Simulation summary

* α-Sn (space group Fd-3m): PET-OMAD-S (machine-learned potential) shear modulus (Hill average) 18.46 GPa, Young's modulus (Hill average) 48.27 GPa, elastic constant C11 57.79 GPa, elastic constant C12 33.84 GPa, elastic constant C44 24.66 GPa, Poisson's ratio (Hill average) 0.308 [expt.: C11 = 69 GPa (gray tin, 300 K), C12 = 29.3 GPa (semiconducting form), C44 = 36.2 GPa (gray tin, 300 K); Sn (I41/amd): shear modulus = 20 GPa, Young's modulus = 55 GPa (polycrystal, rolled), Poisson's ratio = 0.36]
* Hf3ZrSe8 (space group P-42m): SevenNet-0+D3(BJ) (machine-learned potential) shear modulus (Hill average) 12.34 GPa, Young's modulus (Hill average) 35.63 GPa, elastic constant C11 148.9 GPa, elastic constant C12 91.70 GPa, elastic constant C13 80.38 GPa, elastic constant C33 148.4 GPa
* Ga5N2P2As (space group Cm): MACE-MPA-0 (machine-learned potential) shear modulus (Hill average) 34.84 GPa, Young's modulus (Hill average) 89.36 GPa
* Co2RhNi (space group R-3m): MACE-MPA-0 (machine-learned potential) shear modulus (Hill average) 106.8 GPa, Young's modulus (Hill average) 272.7 GPa, elastic constant C11 386.5 GPa, elastic constant C12 142.8 GPa, elastic constant C13 108.2 GPa, elastic constant C33 351.2 GPa
* GaScO3 (space group R32): DFT-PBE shear modulus (Hill average) 77.34 GPa, Young's modulus (Hill average) 203.3 GPa, elastic constant C11 313.7 GPa, elastic constant C12 146.8 GPa, elastic constant C13 116.0 GPa
* Co3Na2P2Cl2 (space group C2/c): PET-OMat-S (machine-learned potential) shear modulus (Hill average) 8.27 GPa, Young's modulus (Hill average) 21.96 GPa
* AlGaIn4N6 (space group P3m1): PET-MAD-S 1.6 (machine-learned potential) shear modulus (Hill average) 67.55 GPa, Young's modulus (Hill average) 176.8 GPa, elastic constant C11 245.4 GPa, elastic constant C12 110.8 GPa, elastic constant C13 95.77 GPa, elastic constant C33 296.6 GPa
* Co6TiLiC2 (space group P4/mmm): MACE-MPA-0 (machine-learned potential) shear modulus (Hill average) 76.29 GPa, Young's modulus (Hill average) 201.9 GPa, elastic constant C11 361.8 GPa, elastic constant C12 105.5 GPa, elastic constant C13 111.5 GPa, elastic constant C33 335.2 GPa
* zinc-blende SiC: PBEsol+D3 shear modulus (Hill average) 187.7 GPa, Young's modulus (Hill average) 440.7 GPa, elastic constant C11 394.8 GPa, elastic constant C12 140.7 GPa, elastic constant C44 243.7 GPa [expt.: shear modulus = 168 GPa (β, single crystal, unrelaxed, resolved on {111}<110> slip system, from measured elastic constants), Young's modulus = 440 GPa (polycrystal, CVD, over 99.99% dense), C11 = 390 GPa (cubic), C12 = 132 GPa (give or take 10), C44 = 250 GPa (3C)]
* MgSiO3 (space group C2/m): DFT-PBEsol shear modulus (Hill average) 69.52 GPa, Young's modulus (Hill average) 183.7 GPa, Poisson's ratio (Hill average) 0.321, longitudinal speed of sound in a polycrystal 8.519 km/s, transverse speed of sound in a polycrystal 4.371 km/s [expt.: MgSiO3 (bridgmanite, Pnma): transverse speed of sound = 6.69 km/s; MgSiO3 (enstatite, Pbca): Poisson's ratio = 0.22; MgSiO3 (perovskite): shear modulus = 175 GPa (aggregate average, Brillouin spectroscopy); MgSiO3 (perovskite, Pnma): longitudinal speed of sound = 10.94 km/s (298 K, isotropic average); MgSiO3 (phase not stated): Young's modulus = 90 GPa (ceramic)]
* CdI2-type VCl2: PET-OMat-S+D3(BJ) (machine-learned potential) (remark: not the ground state) shear modulus (Hill average) 13.02 GPa, Young's modulus (Hill average) 31.91 GPa, elastic constant C11 78.19 GPa, elastic constant C12 10.04 GPa, elastic constant C13 9.44 GPa, elastic constant C33 13.94 GPa
* Al2Zr4CO (space group P312): MACE-MPA-0 (machine-learned potential) shear modulus (Hill average) 67.18 GPa, Young's modulus (Hill average) 170.3 GPa, highest zone-centre vibration of the computed cell 556.5 cm⁻¹, energy relative to the P-3m1 order -30.56 meV/atom
* Ni2Pt3Co5 (space group P4/mmm): EAM (force field) shear modulus (Hill average) 60.67 GPa, Young's modulus (Hill average) 165.0 GPa, elastic constant C11 290.7 GPa, elastic constant C12 132.7 GPa, elastic constant C13 178.8 GPa, elastic constant C33 212.9 GPa
* Al2RhOs (space group Fm-3m): PET-OMat-S (machine-learned potential) shear modulus (Hill average) 121.2 GPa, Young's modulus (Hill average) 305.7 GPa, elastic constant C11 370.0 GPa, elastic constant C12 134.3 GPa, elastic constant C44 123.5 GPa, Poisson's ratio (Hill average) 0.261
* BaVO3 (space group Pm-3m): MACE-MPA-0 (machine-learned potential) shear modulus (Hill average) 69.74 GPa, Young's modulus (Hill average) 183.5 GPa, elastic constant C11 220.0 GPa, elastic constant C12 139.0 GPa, elastic constant C44 100.4 GPa, Poisson's ratio (Hill average) 0.316
* VZrN2 (space group P4/mmm): MACE-MPA-0 (machine-learned potential) shear modulus (Hill average) 100.7 GPa, Young's modulus (Hill average) 263.6 GPa, elastic constant C11 364.9 GPa, elastic constant C12 171.3 GPa, elastic constant C13 144.3 GPa, elastic constant C33 421.0 GPa
* Ni2Fe (space group I4/mmm): SevenNet-l3i5 (machine-learned potential) shear modulus (Hill average) 61.31 GPa, Young's modulus (Hill average) 168.4 GPa, elastic constant C11 278.0 GPa, elastic constant C12 154.6 GPa, elastic constant C13 223.6 GPa, elastic constant C33 294.8 GPa
* ordered Mg0.4Zn0.6O (space group Cm): MACE-MPA-0 (machine-learned potential) shear modulus (Hill average) 44.03 GPa, Young's modulus (Hill average) 118.1 GPa, Poisson's ratio (Hill average) 0.341, longitudinal speed of sound in a polycrystal 6.454 km/s, transverse speed of sound in a polycrystal 3.170 km/s, elastic Debye temperature 459.0 K
* Pd2SbHg (space group Fm-3m): SevenNet-l3i5 (machine-learned potential) shear modulus (Hill average) 11.01 GPa, Young's modulus (Hill average) 31.97 GPa, elastic constant C11 118.4 GPa, elastic constant C12 109.3 GPa, elastic constant C44 19.64 GPa, Poisson's ratio (Hill average) 0.453
* ordered W0.375Mo0.625 (space group P2/m): EAM (force field) shear modulus (Hill average) 135.4 GPa, Young's modulus (Hill average) 353.1 GPa, Poisson's ratio (Hill average) 0.304, longitudinal speed of sound in a polycrystal 5.963 km/s, transverse speed of sound in a polycrystal 3.163 km/s, elastic Debye temperature 419.2 K
* AlGa2In3N6 (space group Cm): PET-OMAD-S (machine-learned potential) shear modulus (Hill average) 71.46 GPa, Young's modulus (Hill average) 185.8 GPa
* Hf3MoN2 (space group Amm2): MACE-MPA-0 (machine-learned potential) shear modulus (Hill average) 65.30 GPa, Young's modulus (Hill average) 178.7 GPa
* SbGaAl2N4 (space group Pm): MACE-MPA-0 (machine-learned potential) shear modulus (Hill average) 29.19 GPa, Young's modulus (Hill average) 81.37 GPa
* CrMoO6 (space group P4/mmm): PET-OMat-S (machine-learned potential) shear modulus (Hill average) 84.48 GPa, Young's modulus (Hill average) 203.6 GPa, elastic constant C11 206.1 GPa, elastic constant C12 100.3 GPa, elastic constant C13 10.54 GPa, elastic constant C33 389.4 GPa